Simulation summary

compound, space group, case, functional, remark, mean atomic volume [Å^3/atom], lab value
As2In4NP, P3m1, under 4 GPa pressure, GFN1-xTB (tight binding), -, 23.1, -
Cu2HgZrS2Te2, C2, -, PET-OMat-S (machine-learned potential), -, 25.9, -
C18H16N4O2, P-1, at 6 GPa, r2SCAN+D3(BJ), -, 7.2, "C18H16N4O2 (P-1) at ambient pressure: volume = 9.82 Å³/atom (293 K, diffraction)"
ordered In0.625Ga0.375Se0.875S0.125, P3m1, -, r2SCAN+D3(BJ), -, 27.2, -
Co3FePd, P-1, -, MACE-MPA-0 (machine-learned potential), -, 12.2, -
ordered Cd0.5Zn0.5Te, Pna21, -2.4% strain applied along the [001] axis, PBEsol, -, 30.3, -
Ag2Cu2O3, I41/amd, -, r²SCAN, -, 13.3, volume = 13.22 Å³/atom (diffraction)
C10H12N2O8S2, P-1, -1% equibiaxial strain in (001), PET-OMat-S+D3(BJ) (machine-learned potential), -, 10.2, unstrained C10H12N2O8S2 (P-1): volume = 10.53 Å³/atom (diffraction)
MnCoPtAu6, Cm, -, r²SCAN, -, 16.4, -
FeMn2NPd, P4/mmm, -, MACE-MPA-0 (machine-learned potential), -, 11.9, -
CSi7, Pm, under 5 GPa pressure, PBEsol, -, 16.5, -
N2Ti3Zn, P63/mmc, -, PBEsol, -, 11.7, -
Al2As4Ga5Sb3, R3m, -, PET-OMAD-S (machine-learned potential), -, 25.3, -
MgNi7, Fm-3m, +1% equibiaxial strain in (001), EAM (force field), -, 12.7, -
CdO (cadmium oxide), P63/mmc, -, r²SCAN, -, 13.2, CdO (Fm-3m): volume = 12.94 Å³/atom (diffraction)
HgZnO2, R-3m, -2.4% biaxial strain in the (10-10) plane, r²SCAN, doubtful: a label or description may not fit the structure that was computed, 12.9, -